First-principles data

orthorhombic bismuth antimonate (BiSbO4) (Cmmm), +2.4% uniaxial strain along [001], other dimensions held by GLLB-SC → calculated bandgap 1.79 eV
trigonal LiMg2 intermetallic (P-3m1), +2.25% uniaxial strain along [11-20] by PBE+D3 → calculated bandgap 0.00 eV
trigonal Cd3Se2Te (P3m1), P3m1 order with 17% unlike pairs by DFT-r2SCAN → calculated bandgap 0.50 eV
trigonal SiSSe (P3m1) by r²SCAN+rVV10 → calculated bandgap 0.97 eV
cubic cobalt cadmium nitride (Co3CdN) (Pm-3m) by DFT-r2SCAN → calculated bandgap 0.00 eV
cubic lead(II) metasilicate (PbSiO3) (Pm-3m), on the lattice of PbGeO3 by DFT-r2SCAN → calculated bandgap 1.31 eV
rhombohedral zinc monoxide (ZnO) (R-3m), on the lattice of NiO by DFT (LDA) → calculated bandgap 1.10 eV [measured: unstrained ZnO (hexagonal): band gap 3.3 eV (298 K, direct, approximate)]
CaAu2Si2 (I4/mmm) by SCAN → calculated bandgap 0.00 eV
MgZnHfSnO6 (R3) by DFT-PBEsol → calculated bandgap 3.07 eV
rhombohedral gallium aluminum nitride (GaAlN2) (R3m), +3% biaxial strain in the (11-20) plane by HSE06@PBE → calculated bandgap 3.40 eV
Ni3Cu3Si2 (Pmm2) by DFT-r2SCAN → calculated bandgap 0.00 eV
Sc7AlN8 (Cm), on the lattice of In7AlN8 by DFT-HSE06 → calculated bandgap 4.10 eV
monoclinic Ge4SSe2Te (Pm) by r²SCAN+rVV10 → calculated bandgap 0.67 eV
hexagonal strontium titanium oxide (SrTiO3) (P63/mmc) by SCAN → calculated bandgap 2.16 eV [measured: SrTiO3 (perovskite, Pm-3m): band gap 3.25 eV (indirect)]
rhombohedral PtNi3Al4 intermetallic (R3) by DFT-PBE → calculated bandgap 0.00 eV
CuPt-ordered GaAlAs2 (R3m) by DFT (LDA) → calculated bandgap 0.67 eV
orthorhombic elemental tin (Sn) (Cmmm) by DFT (LDA) → calculated bandgap 0.00 eV [measured: Sn (α, Fd-3m): band gap 0.0 eV (0 K)]
CoLaScO4 (I4mm) by DFT-PBEsol → calculated bandgap 0.00 eV
hexagonal cadmium(II) sulfide, +6.75% shear strain between [0001] and [1-100] by HSE06@PBE → calculated bandgap 2.01 eV [measured: unstrained CdS (P63mc): band gap 2.42 eV (bulk)]
cubic Zn4Se3S (P-43m) by PBE+D3(BJ)+U → calculated bandgap 1.83 eV
tetragonal Pb2ScSbO6 (P4/mmm), +2.4% biaxial strain in the (100) plane by DFT-HSE06 → calculated bandgap 3.26 eV
orthorhombic B4N3As (Pmm2), on the lattice of B4N3P by GFN1-xTB (tight binding) → calculated bandgap 0.00 eV
orthorhombic Fe2CoPd intermetallic (Cmmm) by DFT (LDA) → calculated bandgap 0.00 eV
Ru2Cl5Br (Amm2), +3% biaxial strain in the (001) plane, other dimensions held by PBE+D3(BJ) → calculated bandgap 0.00 eV
monoclinic HfY2GeO7 (Cm) by GW (G₀W₀@PBE) → calculated bandgap 6.11 eV
hexagonal potassium lithium sulfide (KLiS2) (P63/mmc) by DFT-HSE06 → calculated bandgap 1.96 eV
tetragonal cesium rubidium fluoride (Cs2RbF3) (I4/mmm), +2.4% biaxial strain in the (110) plane, other dimensions held by PBE0@PBE → calculated bandgap 7.75 eV
KCaCO3F (P-6m2), -3.6% biaxial strain in the (0001) plane by GW (G₀W₀@PBE) → calculated bandgap 6.97 eV
cubic aluminum gallium nitride (Al3GaN4) (Pm-3m), +0.75% biaxial strain in the (001) plane by HSE06@PBE → calculated bandgap 3.04 eV [measured: Al0.75Ga0.25N (alloy, wurtzite, P63mc): band gap 5.25 eV (film, 300 K, deep-UV photoluminescence)]
tetragonal Ta2WRu intermetallic (P4/mmm), +3% uniaxial strain along [110] by DFT-PBE → calculated bandgap 0.00 eV
orthorhombic MoNb3CN3 (Pmm2) by DFT-PBE → calculated bandgap 0.00 eV
trigonal indium gallium aluminum nitride (InGaAlN3) (P3m1), +1.5% biaxial strain in the (11-20) plane by PBE+D3(BJ) → calculated bandgap 1.03 eV